DFT results

- LiNbO3-type nickel(II) titanate, under biaxial strain of +2% in the (0001) plane: DFT-r2SCAN net spin moment 0.0 μB per atom; vs observed: unstrained NiTiO3 (R-3): saturation moment per atom = 0.446 μB (in a saturating field, 1.5 K, pulsed-field magnetisation)
- BaSrHfTiO6 in P4/nmm, under biaxial strain of -1.5% in the (001) plane: DFT-HSE06 theoretical E_g (direct) 3.349 eV
- TaMo5N6 in Cm: DFT-PBE DOS near E_F (about ±0.4 eV) 0.515 states/eV per atom
- Y2CdSe4 in P3m1: DFT-PBE hole conductivity effective mass (directional harmonic mean) 1.741 mₑ
- AgCuBr2 in P3m1, under biaxial strain of +0.5% in the (0001) plane: GFN1-xTB (tight binding) volume 28 Å³ per atom
- Ag2AlGaSe4 in I-4: DFT (LDA) hole conductivity effective mass (directional harmonic mean) 0.193 mₑ, G_VRH 20.33 GPa, VRH-averaged elastic modulus E 55.39 GPa, stiffness matrix element C11 87.17 GPa, stiffness matrix element C12 59.86 GPa
- SnGe in C2/m, +1.5% biaxial strain in the (001) plane: DFT-PBEsol largest Sn–ligand distance in the first coordination shell 3.645 Å, (001) out-of-plane strain -1.026 %
- In4GaPSb4 in Cm, +2% biaxial strain in the (010) plane: DFT-PBE largest Sb–ligand distance in the first coordination shell 2.934 Å, (010) out-of-plane strain -1.134 %
- GaVC2 in P3m1, -2.25% [0001] uniaxial strain, lateral dimensions fixed: DFT-PBE avg. NN distance r_NN 1.908 Å, shortest C–neighbor distance in the first coordination shell 1.821 Å, largest C–ligand distance in the first coordination shell 2.109 Å
- In2NP in P-6m2: rVV10 formation energy per atom 0.7 eV atom⁻¹
- cubic perovskite PbMoO3: DFT-r2SCAN theoretical E_g 0.0 eV
- BiYAl2O6 in I-42m, at 4 GPa: LAK theoretical E_g (direct) 3.566 eV
- Sn2Mo2S7Se in P3m1: rev-vdW-DF2 formation energy per atom -0.5 eV atom⁻¹
- ZrO2 in Pca21, +2.4% uniaxial strain along [001], other dimensions held: rigid-ion Morse (force field) strain energy per atom 9.861 meV/atom, uniaxial stress σ (positive in tension) 11.40 GPa
- GaAl2As3 in P3m1: GLLB-SC electron effective mass m* 0.09 mₑ
- PtCu3 in Pm-3m: EAM (force field) bulk modulus K 163 GPa
- B2 ruthenium aluminide in Pm-3m: DFT-PBE (remark: without LO-TO splitting) highest-frequency Γ mode without LO–TO splitting 309 cm⁻¹
- Ba2MnMoO6 in P4/mmm: PW91 theoretical E_g 0.0 eV
- YVO4 (yttrium orthovanadate) in I4_1/amd, +3% strain applied along the [110] axis: DFT-PBEsol a 7.137 Å, lattice parameter c 6.233 Å, theoretical density 4.271 g cm⁻³, avg. NN distance r_NN 1.809 Å, shortest V–neighbor distance in the first coordination shell 1.711 Å, largest V–ligand distance in the first coordination shell 1.711 Å; vs observed: unstrained YVO4 (I41/amd): a = 7.119, c = 6.29 Å (single crystal, 300 K); unstrained YVO4 (zircon, I41/amd): density = 4.23 g/cm³ (single crystal)
- TiV3O8 in C2/m, applied [100]–[010] shear of +2.25%: SevenNet-l3i5 (machine-learned potential) strain energy per atom 1.295 meV/atom, τ 1.766 GPa
- Au in Im-3m: LAK volume 19 Å³ per atom; vs observed: Au (Fm-3m): volume = 16.96 Å³/atom (diffraction)
- Pb3CdSe4 in C2/m, +3% biaxial strain in the (100) plane: DFT-r2SCAN volume 29 Å³ per atom
- ZrSeTe, 2D sheet, uniaxial strain ε_yy = +2%, y in-plane and ⊥ shortest lattice vector: DFT (LDA) E_vac − E_F 5.2 eV
- Ge3Si13 in Pm, +0.75% biaxial strain in the (001) plane: GFN1-xTB (tight binding) (remark: doubtful) electron effective mass m* 0.36 mₑ